Simulation summary

formula	symmetry	functional	result	measured
tetragonal Zn2GaTaN4	I-42m, tetragonal	DFT-r2SCAN	ΔHf -0.66 eV per atom	-
D022 TaAl3	-	DFT-r2SCAN	cell volume per atom 15.6 A^3/atom	volume = 15.75 Å³/atom (293 K, diffraction)